DFT results

DFT-PBEsol predicts that hexagonal TaVMoP₃ (P6̄) has a formation energy of -0.9 eV per atom. CHGNet 0.3.0 (machine-learned potential) gives AuGa2 (Fm-3m) (+1.5% uniaxial strain along [001]) a volume of 20 Å³ per atom. In the lab, unstrained AuGa2 (Fm-3m) shows a volume of 18.57 Å³/atom (diffraction).